{"compound": "Zn₆S₅Te", "space_group": "Cm, #8", "method": "DFT-PBEsol", "average volume per atom [Å³/atom]": 20.5}
{"compound": "ordered CuGaSe₀.₅S₁.₅", "space_group": "C2, #5", "method": "DFT (LDA)", "average volume per atom [Å³/atom]": 18.8}
{"compound": "WVN₂", "space_group": "P6̄, #174", "method": "DFT-PBEsol", "average volume per atom [Å³/atom]": 9.2}
{"compound": "Sn₂Si₂CGe₃", "space_group": "Amm2, #38", "method": "DFT-r2SCAN", "average volume per atom [Å³/atom]": 21.5}
{"compound": "AlB₅P₅As", "space_group": "Pm, #6", "system": "+1% uniaxial deformation along [010]", "method": "HISS", "average volume per atom [Å³/atom]": 13.2}
{"compound": "VGa", "space_group": "Cmmm", "method": "r²SCAN-L", "average volume per atom [Å³/atom]": 13.8}
{"compound": "rhombohedral KNbO3", "space_group": "R3m", "system": "+0.5% biaxial strain in the (10-10) plane", "method": "DFT-r2SCAN", "average volume per atom [Å³/atom]": 13.1, "experiment": "unstrained KNbO3 (P4mm): volume = 12.98 Å³/atom (diffraction)"}
{"compound": "Zr2Ti2BiSb", "space_group": "I4mm", "method": "HSE12s", "average volume per atom [Å³/atom]": 20.9}
{"compound": "SrPdSi", "space_group": "P6₃/mmc, #194", "method": "optB86b-vdW", "average volume per atom [Å³/atom]": 23.3}
{"compound": "TaTi₂N₃", "space_group": "Amm2, #38", "method": "DFT-PBEsol", "average volume per atom [Å³/atom]": 9.9}
{"compound": "ordered Sc₀.₄In₀.₂Al₀.₄N", "space_group": "C2/m, #12", "system": "(001) plane strained biaxially by +2%", "method": "DFT-r2SCAN", "average volume per atom [Å³/atom]": 10.7}
{"compound": "D022 tantalum trialuminide", "system": "(001) plane strained biaxially by +1%", "method": "BEEF-vdW", "average volume per atom [Å³/atom]": 16.2, "experiment": "unstrained TaAl3 (I4/mmm): volume = 15.75 Å³/atom (293 K, diffraction)"}